compound; space group; system; theory; result; observed
Zr2HfC2(10-1) slab; C2/m; -; DFT (r2SCAN); surface energy 2.0 J/m²; -
wurtzite magnesium telluride(10-10) slab; -; -; DFT (r2SCAN); valence band maximum below the vacuum level 6.1 eV; -
CdCu2O4; I41/a; temperature: 300, mass of: Cd, mass: 40.1; Boltzmann equation in r2SCAN+U, with Cd's mass set to 40.1; "orientation-averaged phonon thermal conductivity at room temperature from the Boltzmann transport equation using r²SCAN+U and a modified mass for one element 11.91 W/m-K; phonon thermal conductivity κ_ph in the best heat-conducting direction at room temperature with the mass of one atomic species altered (Boltzmann transport, r2SCAN with a Hubbard U correction) 14.23 W/m-K; lowest directional κ_L at room temperature (r2SCAN+U, phonon BTE, one element's mass altered) 10.75 W/m-K; ratio of highest to lowest directional lattice thermal conductivity at room temperature from the Boltzmann transport equation with r2SCAN+U and a modified atomic mass for one element 1.32; average κ_L without isotope scattering at room temperature (r2SCAN+U BTE, one element's mass changed) 12.02 W/m-K; average phonon linewidth-to-frequency ratio at room temperature from the r2SCAN+U Boltzmann transport equation with the mass of one element modified 1.32 %"; -
HfSnTe4; Cmc21; (010) surface; r2SCAN+rVV10; surface energy 0.2 J/m²; -
PdRuSr4; C2/c; -; DFT (r2SCAN); mean atomic volume 33 Å³/atom; -
La4As3S; Cmmm; gap: HSE06, wavelength: 193, period: 100, width: 30, height: 150; r2SCAN, with independent particles; "n_film(193 nm) 2.28; k_film(193 nm) 1.87"; -
Sr3Se2S(010) slab; Cc; -; r2SCAN+rVV10; surface energy 0.6 J/m²; -
Na2H4Te2O7; P-1; (010) surface; r2SCAN+rVV10; valence band maximum below the vacuum level 5.1 eV; -
rutile manganese(II) fluoride; P42/mnm; temperature: 300; Boltzmann equation in r2SCAN; "mean ratio of phonon line width to phonon frequency at room temperature (DFT-BTE, r2SCAN) 3.58 %; Wigner coherence term as a fraction of the total lattice thermal conductivity at room temperature (r2SCAN, Boltzmann transport) 5.46 %"; -
ZnCdSi2P4; I-4; -; hybrid DFT (HSE06); "calculated E_g (direct) 2.12 eV; mass per unit volume 3.69 g/cm3; ΔE vs. competing phases 11 meV atom⁻¹"; -
AlB2-type scandium diboride; -; -; DFT (r2SCAN); ΔH_f -0.9 eV/atom; formation enthalpy = -307 kJ/mol (298 K, solute-solvent drop calorimetry)
HfGeTe3; Pnma; -; r2SCAN+rVV10; mean atomic volume 32 Å³/atom; -
cadmium metagermanate ilmenite(10-11) slab; -; -; DFT (r2SCAN); surface energy 1.0 J/m²; -
In3MgSc4; Pmma; -; DFT (r2SCAN); "modulus of elasticity in shear 39 GPa; E-modulus 99 GPa"; -
orthorhombic lanthanum indate; -; element: O; PBEsol, harmonic; "lowest Γ-point optical phonon frequency (PBEsol, negative if imaginary) 67 cm-1; GGA-PBEsol frequency of the top Gamma-point phonon excluding the LO shift 590 cm-1; PBEsol frequency of the softest cell-doubling mode (negative values denote imaginary modes) 53 cm-1; most negative imaginary-mode wavenumber calculated with the PBEsol functional (0 if none) 0 cm-1; maximum lattice vibrational frequency at the PBEsol level 595 cm-1; ⟨ω_ph⟩ from PBEsol 277 cm-1"; -
In3Y9O2; P-3m1; -; Meep, on r2SCAN; "wire-grid polarisation extinction ratio for 365 nm light 17.7 dB; TM transmittance of the wire-grid polarizer at 365 nm 63 %"; -
SnCdLi2S4; I-42m; -; hybrid DFT (HSE06); calculated E_g (direct) 3.01 eV; SnCdLi2S4 (orthorhombic, Pmn21): band gap = 3.26 eV
γ-sodium tetrafluoroberyllate; Pnma; -; the Bethe-Salpeter equation for an X-ray absorption spectrum (on r2SCAN's bands); Be K-edge XANES first-peak cross section (BSE) 9.60 Mb; -
hexagonal lithium peroxide; P63/mmc; temperature: 300; hybrid DFT (HSE06); "κ_L along the highest-κ_L direction (BTE, HSE06, 300 K) 5.25 W/m-K; orientation-averaged phonon thermal conductivity at room temperature excluding phonon-isotope scattering (BTE with the HSE06 hybrid functional) 5.01 W/m-K; HSE06-BTE ratio of four-phonon to total scattering for heat-conducting modes at room temperature 22.7 %; thermal-conductivity-weighted median phonon mean free path at room temperature from HSE06 BTE calculations 4.2 nm; HSE06 lattice thermal conductivity in the a direction at room temperature from the phonon BTE 5.25 W/m-K; lattice thermal conductivity along the b axis at room temperature from the Boltzmann transport equation with HSE06 5.25 W/m-K"; -
V2AgNaO4F4; P2/c; -; DFT (r2SCAN); magnetization M 0.0 μB per atom; -
Mg2NbN3; C2/c; -; Boltzmann equation in the hybrid HSE06; "coherence fraction κ_C/κ_L at room temperature (HSE06, BTE) 2.23 %; lattice thermal conductivity anisotropy ratio κ_max/κ_min at room temperature (BTE, HSE06) 2.37; lattice thermal conductivity along the least conductive direction at room temperature (BTE, HSE06) 13.42 W/m-K; phonon ⟨Γ/ω⟩ at room temperature (HSE06, BTE) 1.40 %; orientation-averaged phonon thermal conductivity at room temperature calculated with the HSE06 hybrid functional 19.8 W/m-K"; -
Ag5Mg2Li5(311) slab; C2/m; -; DFT (r2SCAN); surface energy 0.7 J/m²; -
ordered Mg0.75Zn0.25Te; P-43m; -; r2SCAN's bands fitted to HSE06's (with spin-orbit coupling); electronic band gap used (HSE06 hybrid functional, spin-orbit effects included) 2.53 eV; -
Sc3S4; C2/m; -; r2SCAN+rVV10; "mass per unit volume 3.18 g/cm3; ΔE vs. competing phases 47 meV atom⁻¹; E_coh per atom 5.76 eV/atom; electronic density of states at the Fermi level N(E_F) 0.20 per eV per atom"; -
MgZn3Se4; I-42m; -; DFT (r2SCAN); mean atomic volume 24 Å³/atom; -
WTeSe; C2/m; -; r2SCAN+rVV10; magnetization M 0.0 μB per atom; -
stannite CdCu2SiTe4; -; -; hybrid DFT (HSE06); calculated E_gap 1.3 eV; -
MgSc3N(310) slab; Pm-3m; -; DFT (r2SCAN); surface energy 1.6 J/m²; -
K2AsS3; C2/m; -; DFT (r2SCAN); magnetization M 0.0 μB per atom; -
NdMn4Al8; I4/mmm; (100) surface; DFT (r2SCAN); surface energy 1.5 J/m²; -
InFe2Sc6; Immm; -; DFT (r2SCAN); "modulus of elasticity in shear 36 GPa; E-modulus 92 GPa"; -
quaternary Heusler SnNiCoMn; -; -; DFT (r2SCAN); "modulus of elasticity in shear 78 GPa; E-modulus 201 GPa"; -